Simulation summary

| Crystal | Symmetry | Case | Method | Mean atomic volume [Å^3/atom] | experiment |
|---|---|---|---|---|---|
| RuOCl$_{2}$F | C2/m, no. 12 | - | r²SCAN+rVV10 | 18.4 | - |
| Cd$_{2}$VTcO$_{6}$ | P2$_{1}$/c, no. 14 | - | r²SCAN+U | 11.1 | - |
| MgMo$_{2}$O$_{4}$ | Fd-3m, no. 227 | - | r²SCAN+U+rVV10 | 12.0 | - |
| OsVF$_{8}$ | P-1, no. 2 | - | r²SCAN+U | 12.9 | - |
| Ag$_{2}$NiBr$_{6}$ | R-3, no. 148 | - | r²SCAN+rVV10 | 25.5 | - |
| Ba2IrTaSe6 | R-3 | - | r²SCAN+rVV10 | 25.1 | - |
| CsCuF6 | R-3m | - | r²SCAN | 17.2 | - |
| Cu$_{4}$Mn$_{7}$O$_{16}$ | P2/m, no. 10 | - | r²SCAN | 10.2 | - |
| Cs$_{4}$BaMnSe$_{4}$ | I-4, no. 82 | - | GGA-PBE | 41.4 | - |
| V3Pt | Pm-3m | no spin | r²SCAN | 13.8 | V3Pt (Pm-3m): volume 15.04 Å³/atom (diffraction) |
| Cs$_{2}$HgO$_{2}$ | I4/mmm, no. 139 | - | r²SCAN | 28.4 | volume 27.46 Å³/atom (diffraction) |
| RbIn$_{2}$Br$_{6}$ | P-4, no. 81 | - | r²SCAN+rVV10 | 36.6 | - |